{"compound": "Sn₅Se₇", "space_group": "P2₁/m", "method": "r²SCAN", "shear modulus [GPa]": 7, "Young's modulus [GPa]": 17}
{"compound": "hemimorphite (Zn₄Si₂O₇(OH)₂·H₂O)", "method": "r²SCAN", "volume [Å³ per atom]": 11.5, "lab value": "volume = 11.48 Å³/atom (diffraction)"}
{"compound": "MgGaAlO₄(110) surface", "space_group": "P4₁22", "method": "r²SCAN", "surface energy [J/m²]": 1.50}
{"compound": "ScGe₂", "space_group": "Cmcm", "system": "Mg in dilute solid solution", "method": "r²SCAN", "heat of solution of Mg on Sc's site [eV]": 0.56, "heat of solution of Mg on Sc's site at saturation [eV]": 1.09, "change of volume by one atom of Mg on Sc's site [Å³]": 2.6, "binding energy of Mg on Sc's site with a vacancy [eV]": 0.33}
{"compound": "chalcopyrite CuBSe₂", "method": "GGA-PBEsol", "formation energy [eV per atom]": -0.13}
{"compound": "Y2Ir2O7", "space_group": "Fd-3m", "method": "r²SCAN", "magnetic moment [μB per atom]": 0.18}
{"compound": "Ca3Ga3TaSi2O14", "space_group": "P321", "system": "(10-10) surface", "method": "band alignment (HSE06, as a correction to r2SCAN)", "barrier for electrons from cubic SiC by HSE06 [eV]": 1.40, "barrier for holes from cubic SiC by HSE06 [eV]": 2.23, "limiting barrier from cubic SiC by HSE06 at the most stable face [eV]": 1.40}
{"compound": "famatinite Cu₃SbS₄(110) surface", "space_group": "I4̄2m", "method": "r2SCAN+rVV10", "surface energy [J/m²]": 0.50}